[r2SCAN] monoclinic Li2EuYO4 [P21, No. 4]: calculated least direct gap = 0.57 eV
[a study of an altermagnet's splitting in HSE06 (with r2SCAN+U's k-mesh correction)] Fe2VF6 [P42/mnm]: mean altermagnetic splitting in HSE06 = 0.012 eV
[r2SCAN+rVV10] tetragonal magnesium thioaluminate [I-4, No. 82]: volume = 21.8 Å³/atom; vs experimental value: MgAl2S4 (Pnma): volume = 19.10 Å³/atom (diffraction)
[r2SCAN] trigonal Rb2Sr4PbBi2 [P-3m1, No. 164]: formation energy = -0.79 eV/atom
[PBE] cubic Ti4As3 [I-43d, No. 220]: density = 6.08 g/cm³, energy above competing phases = 20 meV/atom, cohesive energy = 5.19 eV/atom, states at Fermi level = 0.88 per eV per atom
[r2SCAN+rVV10] rhombohedral Bi2Ge5As2Te11 [R3m, No. 160]: volume = 28.8 Å³/atom
[r2SCAN] Hf2Ni21B6 [Fm-3m]: net magnetic moment = 0.00 μB/atom
[r2SCAN+U] triclinic CoWO4·H2O [P-1, No. 2]: net magnetic moment = 0.00 μB/atom
[r2SCAN] hexagonal Tc2FeBe3 [P63/mmc, No. 194]: net magnetic moment = 0.00 μB/atom
[r2SCAN] monoclinic CsRb2BiF6 [P21, No. 4]: formation energy = -2.83 eV/atom
[r2SCAN] Rh2PdSn [Fm-3m]: density = 11.55 g/cm³, energy above competing phases = 83 meV/atom, cohesive energy = 4.83 eV/atom, states at Fermi level = 1.21 per eV per atom
[r2SCAN] Ti2In3 [P4/m]: shear modulus = 54 GPa, Young's modulus = 137 GPa
[r2SCAN+rVV10] HfZrS4 [Imma]: density = 4.79 g/cm³, energy above competing phases = 10 meV/atom, cohesive energy = 5.95 eV/atom
[r2SCAN+rVV10] rhombohedral Zr2PI2 [R-3m, No. 166]: volume = 26.7 Å³/atom
[r2SCAN+rVV10] rock-salt silver bromide: density = 6.61 g/cm³, energy above competing phases = -144 meV/atom, cohesive energy = 2.76 eV/atom; vs experimental value: density = 6.5 g/cm³ (NaCl structure), cohesive energy = 119 kcal/mol (total bonding energy per mole of formula units)
[r2SCAN] tetragonal CaIr4Ga4 [P4/mmm, No. 123]: density = 12.45 g/cm³, energy above competing phases = 30 meV/atom, cohesive energy = 5.22 eV/atom, states at Fermi level = 0.27 per eV per atom
[r2SCAN+rVV10] PdI3Cl [Cc]: density = 5.34 g/cm³, energy above competing phases = 73 meV/atom, cohesive energy = 2.25 eV/atom
[r2SCAN] rhombohedral GdC6 [R-3m, No. 166]: net magnetic moment = 0.00 μB/atom
[r2SCAN+rVV10] rhombohedral ZrTeI [R-3m, No. 166]: largest atomic moment = 0.12 μB, magnetisation = 0.03 T, size of the spin polarisation at Fermi level = 11 %, lead of parallel spins over the best other order = 1.8 meV per magnetic atom
[r2SCAN] rhombohedral InGaSe3 [R3m, No. 160]: electronic permittivity by r2SCAN = 7.87
[r2SCAN] Zr6CoTl2 [P-62m]: bulk modulus = 106 GPa
[r2SCAN] tetragonal BaIrSb [I41md, No. 109], NSP calculation: shear modulus = 23.2 GPa, Young's modulus = 63.2 GPa
[r2SCAN] hexagonal K3CuO3 [P63/m, No. 176] (remark: the magnetic order is undecided): largest atomic moment = 0.77 μB, magnetisation = 0.17 T, lead of parallel spins over the best other order = 0.0 meV per magnetic atom
[r2SCAN] rhombohedral Mg2HfTiO6 [R3, No. 146]: calculated band gap = 4.26 eV
[HSE06] BaSr3S2F4 [Pm]: calculated band gap = 4.58 eV
[r2SCAN+rVV10] tetragonal Ra7SrO8 [P4/mmm, No. 123]: shear modulus = 33 GPa, Young's modulus = 86 GPa
[r2SCAN] TaTl3Po4 [I-43m]: electronic permittivity by r2SCAN = 11.07
[r2SCAN+D4] trigonal hafnium molybdate [P-3m1, No. 164]: net magnetic moment = 0.00 μB/atom
[r2SCAN+rVV10] monoclinic Y3ThPSe5 [P21/m, No. 11] (remark: the crystal is unstable): energy to give off solid Se = 1.42 eV per Se atom
[r2SCAN] hexagonal LiMn3Co3P4 [P-6m2, No. 187]: formation energy = -0.61 eV/atom
[r2SCAN+U] cubic La2MnGeO6 [Pn-3, No. 201]: largest atomic moment = 4.14 μB, magnetisation = 0.00 T, lead of parallel spins over the best other order = -16 meV per magnetic atom
[r2SCAN] V3SiN [Cmcm]: bulk modulus = 237 GPa